α-Si3N4 (P31c), +2.4% biaxial strain in the (11-20) plane, other dimensions held
functional: HSE06@PBE
calculated smallest direct gap: 5.920 eV
measured: unstrained Si3N4 (P31c): optical gap = 5.6 eV (powder, diffuse reflectance edge)

ZnSiCS (P3m1)
functional: GW (G0W0 from PBE)
calculated smallest direct gap: 3.307 eV

ScAlO$_{3}$ (C2/m), uniaxial [010] strain of -3%
functional: mBJ
calculated smallest direct gap: 5.053 eV

SnSi$_{5}$ (P3m1), [0001]–[11-20] shear strain: +2.4%
functional: HSE06
calculated smallest direct gap: 1.035 eV

NaLiAs$_{2}$Se$_{4}$ (Cm), uniaxially strained by +2% along [010], zero transverse strain
functional: HSE06
calculated smallest direct gap: 0.915 eV

Y$_{3}$NbO$_{7}$ (Cmmm)
functional: HSE06@PBE
calculated smallest direct gap: 4.720 eV

Cd$_{6}$SSe$_{2}$Te$_{3}$ (P3m1), in the unit cell of Hg$_{6}$SSe$_{2}$Te$_{3}$
functional: r²SCAN
calculated smallest direct gap: 0.494 eV

Y2O3 (R-3c), -2.4% biaxial strain in the (11-20) plane, other dimensions held
functional: PBE
calculated smallest direct gap: 4.687 eV
measured: unstrained Y2O3 (Ia-3): band gap = 5.8 eV

ScIn$_{3}$O$_{6}$ (P-3m1)
functional: HSEsol
calculated smallest direct gap: 2.749 eV

Sn$_{4}$Se$_{5}$S$_{3}$ (Cm), Cm atomic arrangement with 58% mixed pairs
functional: r²SCAN+D3(BJ)
calculated smallest direct gap: 1.179 eV

rhombohedral KNbO$_{3}$ (R3m)
functional: PBE0@PBE
calculated smallest direct gap: 5.860 eV

Ga2AlN3 (P3m1), +3% biaxial strain in the (0001) plane, other dimensions held
functional: HSEsol
calculated smallest direct gap: 3.141 eV
measured: Ga2AlN3 (alloy, P63mc): band gap = 4.09 eV (film, photoluminescence peak)

SrAl4O7 (C2/c), -3.6% uniaxial strain along [100]
functional: rSCAN
calculated smallest direct gap: 4.476 eV
measured: SrAl4O7 (C2/c): optical gap = 5.11 eV (powder, doped with 15% Dy3+, combustion synthesis, UV absorption)

BaZrO$_{3}$ (P4mm), in the unit cell of PbZrO$_{3}$
functional: r²SCAN+rVV10
calculated smallest direct gap: 3.883 eV
measured: unstrained BaZrO3 (cubic perovskite, Pm-3m): smallest direct gap = 4.86 eV (UV-visible transmittance)

HfSiO$_{4}$ (I-4m2), biaxially strained by +1.5% in the (001) plane, cell otherwise fixed
functional: PBE
calculated smallest direct gap: 4.222 eV

KLaTi$_{2}$O$_{6}$ (Amm2)
functional: PBE
calculated smallest direct gap: 2.159 eV